Computed values

With r2SCAN+rVV10, we obtain for ScHf2Os3Si3 (Amm2) a cell volume per atom of 15 Å^3/atom.
Calculations on Hf2ZnH2 (I4/mmm) with r2SCAN yield a cell volume per atom of 12 Å^3/atom.
In the lab, AuTeI (P21/c) shows a volume of 32.36 Å³/atom (diffraction). Calculations on AuTeI (P21/c) with r2SCAN+rVV10 yield a cell volume per atom of 34 Å^3/atom.
With r2SCAN, we obtain for RaPdO2 (Cmcm) a cell volume per atom of 20 Å^3/atom.
Calculations on NaAgAl2Cl8 (I-4) with r2SCAN+rVV10 yield a cell volume per atom of 24 Å^3/atom.
With r2SCAN, we obtain for Cd2ZnGe3O9 (P-3) a cell volume per atom of 11 Å^3/atom.
With r2SCAN, we obtain for Zr5Ge3 (P63/mcm) a cell volume per atom of 20 Å^3/atom.
With r2SCAN, we obtain for FeRh3 (P6_3/mmc) a cell volume per atom of 13 Å^3/atom.